hexagonal Ba3SeTe2 [P-6m2, No. 187] | MACE-MPA-0 (machine-learned potential) | volume 42.0 Å³/atom
3R-MoS2 | optB88-vdW | volume 18.4 Å³/atom; vs measured: volume = 17.73 Å³/atom (diffraction)
monoclinic GeSi3O8 [C2, No. 5], -1% uniaxial strain along [010] | optB88-vdW | volume 13.8 Å³/atom
monoclinic Cd8S3Se5 [C2/m, No. 12] | r²SCAN | volume 22.1 Å³/atom
hexagonal NbMoCo6 [P-6m2, No. 187] | PET-OMat-S (machine-learned potential) | volume 11.8 Å³/atom
orthorhombic TaTi3Si3Ge [Pmm2, No. 25] | GGA-PBEsol | volume 14.8 Å³/atom
AlGaN2 [P3m1] | GGA-PBE | volume 11.2 Å³/atom
alpha-cristobalite SiO2 [P4_12_12, No. 92], -1.5% biaxial strain in the (001) plane | rigid-ion Morse (force field) | volume 12.9 Å³/atom; vs measured: unstrained SiO2 (P41212): volume = 14.35 Å³/atom (diffraction)
TiO2(B) | GFN1-xTB (tight binding) | volume 10.6 Å³/atom; vs measured: TiO2 (P42/mnm): volume = 10.41 Å³/atom (diffraction)
monoclinic Ba2CrOF6 [Cc, No. 9] | PBE+U | volume 15.7 Å³/atom
tetragonal LaMn4Sn2 [I4/mcm, No. 140] | GGA-PBE | volume 18.3 Å³/atom
orthorhombic W3MoS8 [Imm2, No. 44], -1.5% uniaxial strain along [100] | GFN1-xTB (tight binding) | volume 17.0 Å³/atom
MgZrO3 [Cm], -2.4% biaxial strain in the (001) plane | rigid-ion Morse (force field) | volume 11.9 Å³/atom
novgorodovaite (CaCH2O3Cl), -1% biaxial strain in the (001) plane | GGA-PBEsol | volume 11.4 Å³/atom; vs measured: unstrained CaCH2O3Cl (C2/m): volume = 11.88 Å³/atom (diffraction)
orthorhombic La2TiO5, +1.6% uniaxial strain along [100] | PET-OMat-S+D3(BJ) (machine-learned potential) | volume 15.5 Å³/atom; vs measured: unstrained La2TiO5 (Pnma): volume = 15.47 Å³/atom (diffraction)
trigonal WTaSe3Te [P3m1, No. 156], -2.4% uniaxial strain along [11-20] | PBE+D3(BJ) | volume 21.3 Å³/atom